First-principles data

wurtzite-stannite Cu2CdGeS4, r2SCAN-optimized structure / DD-RSH-CAM with spin-orbit coupling / theoretical bandgap: 2.23 eV [experiment: band gap = 2.05 eV (orthorhombic)]
KV2O4(IO3)3 (Ima2) / BLYP / lattice parameter a: 13.971 Å / lattice parameter b: 11.174 Å / cell parameter along the c axis: 8.534 Å [experiment: a = 14.136, b = 10.201, c = 8.064 Å (293 K, diffraction, on the paper's own axes)]